Simulation summary

Crystal, Symmetry, Theory, Result, observed
Be1 Mg1 N4 Si2, Pc, PBE, energy of formation -1.13 eV per atom, -
SrFe2OS2, Pmmn, r2SCAN+rVV10, density 4.20 g/cm³; energy above competing phases -2 meV/atom; cohesive energy 4.96 eV/atom, -
Cu1 O1 Se1 Y1, P4/nmm, r2SCAN, volume 16.4 Å³ per atom, -
silver cobalt chloride AgCo2Cl6, C2/m, r2SCAN+U, theoretical least direct gap 0.50 eV, -
B4 C2 Th1, I4/mmm, r2SCAN, net moment 0.00 μB per atom, -
Ce4BiO4I, P4/mmm, r2SCAN+rVV10, density 7.39 g/cm³; energy above competing phases 5 meV/atom; cohesive energy 6.25 eV/atom; states at Fermi level 0.34 per eV per atom, -
LiBe2BO4, Pc, PBE, density 2.89 g/cm³; energy above competing phases 44 meV/atom; cohesive energy 5.99 eV/atom, -
AlB4O6N, P63mc, DD-r2SCANH, theoretical band gap 11.57 eV, -
niobium manganese gallium germanide NbMn6Ga2Ge4, P6/mmm, r2SCAN, theoretical band gap 0.00 eV, -
silver oxide Ag2O, P42/mmc, PBE, volume 14.7 Å³ per atom, Ag2O (Pn-3m): volume = 17.98 Å³/atom (diffraction)
Cl1 Cs1 Sr1 Te1, P4/nmm, r2SCAN+rVV10, volume 38.3 Å³ per atom, -
potassium cobalt oxide KCoO2, I-42d, r2SCAN+rVV10, net moment 0.00 μB per atom, -
half-Heusler LiAuSb, -, r2SCAN, density 8.36 g/cm³; energy above competing phases 68 meV/atom; cohesive energy 2.86 eV/atom; states at Fermi level 0.40 per eV per atom, -
Ac2 I2 O4 Th1, I4/mmm, r2SCAN+rVV10, shear modulus 30 GPa; Young's modulus 74 GPa, -
manganese technetium chloride MnTcCl6, P312, r2SCAN+U, net moment 0.00 μB per atom, -
Cr1 F1 O3 V1, Amm2, r2SCAN+U, energy above competing phases -2 meV/atom, -